NbRb2Br6 (Fm-3m)
functional: r2SCAN
polycrystalline Poisson's ratio ν (Hill average): 0.281
vL (polycrystal): 2.403 km/s
transverse elastic wave velocity in the polycrystal: 1.326 km/s
Debye temperature from elastic wave velocities: 137.0 K

Hf7Te (Fm-3m)
functional: r2SCAN
polycrystalline Poisson's ratio ν (Hill average): 0.301
vL (polycrystal): 3.689 km/s
transverse elastic wave velocity in the polycrystal: 1.970 km/s
Debye temperature from elastic wave velocities: 234.8 K

L12 HfPt3 (Pm-3m)
functional: r2SCAN
polycrystalline Poisson's ratio ν (Hill average): 0.293
vL (polycrystal): 4.574 km/s
transverse elastic wave velocity in the polycrystal: 2.475 km/s
Debye temperature from elastic wave velocities: 325.8 K

PtBa4 (Pm-3m)
functional: PBEsol
polycrystalline Poisson's ratio ν (Hill average): 0.260
vL (polycrystal): 2.612 km/s
transverse elastic wave velocity in the polycrystal: 1.488 km/s
Debye temperature from elastic wave velocities: 135.1 K

ZrTi3O (Pm-3m)
functional: r2SCAN
polycrystalline Poisson's ratio ν (Hill average): 0.286
vL (polycrystal): 6.661 km/s
transverse elastic wave velocity in the polycrystal: 3.645 km/s
Debye temperature from elastic wave velocities: 487.5 K

Kr (Fm-3m)
functional: HSE06+D3
polycrystalline Poisson's ratio ν (Hill average): 0.272

VSnS2Se2 (P-3m1)
functional: LDA
polycrystalline Poisson's ratio ν (Hill average): 0.221

Rb2SiH6 (Fm-3m)
functional: HSE06
polycrystalline Poisson's ratio ν (Hill average): 0.261
vL (polycrystal): 3.508 km/s
transverse elastic wave velocity in the polycrystal: 1.996 km/s
Debye temperature from elastic wave velocities: 267.7 K

antiperovskite InSc3N (Pm-3m)
functional: rev-vdW-DF2
polycrystalline Poisson's ratio ν (Hill average): 0.194
vL (polycrystal): 6.648 km/s
transverse elastic wave velocity in the polycrystal: 4.097 km/s
Debye temperature from elastic wave velocities: 517.5 K

Ca3SrO4 (Pm-3m)
functional: r2SCAN
polycrystalline Poisson's ratio ν (Hill average): 0.223
vL (polycrystal): 7.415 km/s
transverse elastic wave velocity in the polycrystal: 4.428 km/s
Debye temperature from elastic wave velocities: 593.9 K

ScRbCs2F6 (Fm-3m)
functional: PBEsol
polycrystalline Poisson's ratio ν (Hill average): 0.334
vL (polycrystal): 3.498 km/s
transverse elastic wave velocity in the polycrystal: 1.745 km/s
Debye temperature from elastic wave velocities: 213.7 K

PbMg6O8 (Fm-3m)
functional: PBEsol
polycrystalline Poisson's ratio ν (Hill average): 0.224
vL (polycrystal): 6.953 km/s
transverse elastic wave velocity in the polycrystal: 4.145 km/s
Debye temperature from elastic wave velocities: 620.5 K

rock salt NbN, lattice fixed to that of HfN
functional: r2SCAN
polycrystalline Poisson's ratio ν (Hill average): 0.309
vL (polycrystal): 6.869 km/s
transverse elastic wave velocity in the polycrystal: 3.608 km/s
Debye temperature from elastic wave velocities: 531.0 K
experimental value: unstrained NbN (Fm-3m): Poisson's ratio 0.26 (sound velocity), Debye temperature 363 K (calorimetric, heat capacity); unstrained NbN (hexagonal epsilon-NbN, P63/mmc): longitudinal speed of sound 8.77 km/s (ceramic, 300 K, ultrasonic interferometry), transverse speed of sound 4.91 km/s (ceramic, 300 K, ultrasonic interferometry)

Ba3GaO (Pm-3m)
functional: PBEsol
polycrystalline Poisson's ratio ν (Hill average): 0.293
vL (polycrystal): 3.350 km/s
transverse elastic wave velocity in the polycrystal: 1.812 km/s
Debye temperature from elastic wave velocities: 192.5 K

CuMnSc2C (P4/mmm)
functional: PBEsol
remark: not the ground state
polycrystalline Poisson's ratio ν (Hill average): 0.243
vL (polycrystal): 6.384 km/s
transverse elastic wave velocity in the polycrystal: 3.717 km/s
Debye temperature from elastic wave velocities: 502.1 K

MnPd2Ni (P4/mmm)
functional: PBEsol
remark: not the ground state
polycrystalline Poisson's ratio ν (Hill average): 0.346
vL (polycrystal): 5.014 km/s
transverse elastic wave velocity in the polycrystal: 2.433 km/s
Debye temperature from elastic wave velocities: 342.5 K

Ni6LuSe8 (Fm-3m)
functional: r2SCAN
polycrystalline Poisson's ratio ν (Hill average): 0.451
vL (polycrystal): 3.918 km/s
transverse elastic wave velocity in the polycrystal: 1.167 km/s
Debye temperature from elastic wave velocities: 137.6 K

LaB6 (Pm-3m)
functional: PBEsol
polycrystalline Poisson's ratio ν (Hill average): 0.203
vL (polycrystal): 8.655 km/s
transverse elastic wave velocity in the polycrystal: 5.285 km/s
Debye temperature from elastic wave velocities: 804.7 K
experimental value: Poisson's ratio 0.2, Debye temperature 438 K (calorimetric)

KBaAs (F-43m), on the lattice of KBaSb
functional: r2SCAN
polycrystalline Poisson's ratio ν (Hill average): 0.206
vL (polycrystal): 2.738 km/s
transverse elastic wave velocity in the polycrystal: 1.665 km/s
Debye temperature from elastic wave velocities: 152.1 K

NiMoNb2 (Fm-3m), lattice fixed to that of Nb2MoRu
functional: r2SCAN
remark: doubtful
polycrystalline Poisson's ratio ν (Hill average): 0.342
vL (polycrystal): 5.305 km/s
transverse elastic wave velocity in the polycrystal: 2.599 km/s
Debye temperature from elastic wave velocities: 343.6 K

Rb4MoS4 (P-43m)
functional: PBEsol
polycrystalline Poisson's ratio ν (Hill average): 0.288
vL (polycrystal): 2.931 km/s
transverse elastic wave velocity in the polycrystal: 1.600 km/s
Debye temperature from elastic wave velocities: 167.3 K

Cu3Li (Pm-3m), lattice fixed to that of AuCu3
functional: r2SCAN
polycrystalline Poisson's ratio ν (Hill average): 0.290
vL (polycrystal): 3.780 km/s
transverse elastic wave velocity in the polycrystal: 2.056 km/s
Debye temperature from elastic wave velocities: 288.9 K

Cs3SO4F (P-43m)
functional: PBEsol
polycrystalline Poisson's ratio ν (Hill average): 0.303
vL (polycrystal): 3.194 km/s
transverse elastic wave velocity in the polycrystal: 1.697 km/s
Debye temperature from elastic wave velocities: 199.5 K

rock salt PbTe (Fm-3m)
functional: r²SCAN+rVV10
polycrystalline Poisson's ratio ν (Hill average): 0.246
vL (polycrystal): 3.162 km/s
transverse elastic wave velocity in the polycrystal: 1.836 km/s
Debye temperature from elastic wave velocities: 186.7 K
experimental value: Poisson's ratio 0.28 (rock salt, ultrasonic sound velocity), longitudinal speed of sound 2910 m/s (rock-salt, ultrasonic), transverse speed of sound 1610 m/s (rock-salt, ultrasonic), Debye temperature 127 K (NaCl type, 298 K, diffraction, X-ray Debye-Waller factors)

Cu4RuNb (F-43m)
functional: PBEsol
polycrystalline Poisson's ratio ν (Hill average): 0.325
vL (polycrystal): 5.777 km/s
transverse elastic wave velocity in the polycrystal: 2.945 km/s
Debye temperature from elastic wave velocities: 424.0 K

MgMo3 (Pm-3n), lattice fixed to that of Mo3Zn
functional: r2SCAN
polycrystalline Poisson's ratio ν (Hill average): 0.319
vL (polycrystal): 6.648 km/s
transverse elastic wave velocity in the polycrystal: 3.425 km/s
Debye temperature from elastic wave velocities: 463.4 K

CdMgRb2F6 (Fm-3m)
functional: PBEsol+D3
polycrystalline Poisson's ratio ν (Hill average): 0.288
vL (polycrystal): 4.919 km/s
transverse elastic wave velocity in the polycrystal: 2.684 km/s
Debye temperature from elastic wave velocities: 361.9 K

IrNbSr2O6 (Fm-3m)
functional: r2SCAN
polycrystalline Poisson's ratio ν (Hill average): 0.319
vL (polycrystal): 6.458 km/s
transverse elastic wave velocity in the polycrystal: 3.328 km/s
Debye temperature from elastic wave velocities: 474.6 K

CaP2GeO6 (R-3)
functional: PBEsol
polycrystalline Poisson's ratio ν (Hill average): 0.338
vL (polycrystal): 5.474 km/s
transverse elastic wave velocity in the polycrystal: 2.705 km/s
Debye temperature from elastic wave velocities: 380.8 K

PtCs2Br6 (Fm-3m), lattice fixed to that of Cs2NpBr6
functional: r2SCAN
polycrystalline Poisson's ratio ν (Hill average): 0.192
vL (polycrystal): 1.578 km/s
transverse elastic wave velocity in the polycrystal: 0.975 km/s
Debye temperature from elastic wave velocities: 94.58 K

PbCd3S4 (Pm-3m)
functional: PBEsol
polycrystalline Poisson's ratio ν (Hill average): 0.307
vL (polycrystal): 4.237 km/s
transverse elastic wave velocity in the polycrystal: 2.236 km/s
Debye temperature from elastic wave velocities: 268.9 K

ZnRu2W (Fm-3m)
functional: HSE06
polycrystalline Poisson's ratio ν (Hill average): 0.289
vL (polycrystal): 5.968 km/s
transverse elastic wave velocity in the polycrystal: 3.250 km/s
Debye temperature from elastic wave velocities: 448.7 K